Simulation summary

Task: estimate the GGA-PBE result for BiGaO4 (P3121, no. 152) (ε_biax = -1.5% in the (0001) plane).
Answer: cell volume per atom 16.6 Å^3/atom

Q: What does GGA-PBE give for ZnCNi3 (Pm-3m)?
A: The cell volume per atom is 10.7 Å^3/atom.

Task: estimate the PET-OMat-S (machine-learned potential) result for rutile-type nickel fluoride (ε_biax = -0.8% in the (001) plane).
Answer: cell volume per atom 11.4 Å^3/atom
Experiment gives unstrained NiF2 (P42/mnm) a volume of 11.12 Å³/atom (diffraction).

Task: estimate the GGA-PBEsol result for auricupride (Cu3Au).
Answer: cell volume per atom 12.8 Å^3/atom
When it is measured, the volume is 13.08 Å³/atom (diffraction).

Task: estimate the rev-vdW-DF2 result for iron selenide (FeSe) (Cmme, no. 67) (ε_biax = +2.4% in the (001) plane).
Answer: cell volume per atom 18.8 Å^3/atom
Experiment gives unstrained FeSe (P4/nmm) a volume of 19.66 Å³/atom (295 K, diffraction).

Task: estimate the GGA-PBEsol result for NbZr2HfO8 (Pmm2, no. 25) ([100] axis strained uniaxially by -1.5%).
Answer: cell volume per atom 10.7 Å^3/atom

Q: What does rev-vdW-DF2 give for MnPS3 (C2/m) (-1% biaxial strain in the (001) plane)?
A: The cell volume per atom is 19.6 Å^3/atom.

Task: estimate the MACE-MPA-0 (machine-learned potential) result for NiCo2Ru (P4/mmm, no. 123).
Answer: cell volume per atom 11.8 Å^3/atom

Q: What does MACE-MPA-0 (machine-learned potential) give for LaInO2Se (P2/m) (at 10 GPa)?
A: The cell volume per atom is 18.4 Å^3/atom.

Task: estimate the SevenNet-0 (machine-learned potential) result for SnMg2Se3 (P-3m1, no. 164).
Answer: cell volume per atom 23.4 Å^3/atom

Q: What does GGA-PBEsol give for Al2InYO6 (R32, no. 155)?
A: The cell volume per atom is 10.0 Å^3/atom.

Q: What does GGA-PBE give for α-hafnium (P = 3 GPa)?
A: The cell volume per atom is 22.0 Å^3/atom.
When Hf (P63/mmc) at ambient pressure is measured, the volume is 22.38 Å³/atom (diffraction).

Task: estimate the GGA-PBEsol result for Ga2MnSiO6 (P-6m2, no. 187) (P = 6 GPa).
Answer: cell volume per atom 10.0 Å^3/atom

Task: estimate the GGA-PBE result for Mo2Ti (Fmmm, no. 69) ([010] axis strained uniaxially by -1%).
Answer: cell volume per atom 15.9 Å^3/atom

Task: estimate the r²SCAN result for rock-salt europium telluride.
Answer: cell volume per atom 34.9 Å^3/atom
As measured, it has a volume of 35.68 Å³/atom (diffraction).

Q: What does PET-OMAD-S (machine-learned potential) give for NbW3Si4 (Pmm2)?
A: The cell volume per atom is 14.9 Å^3/atom.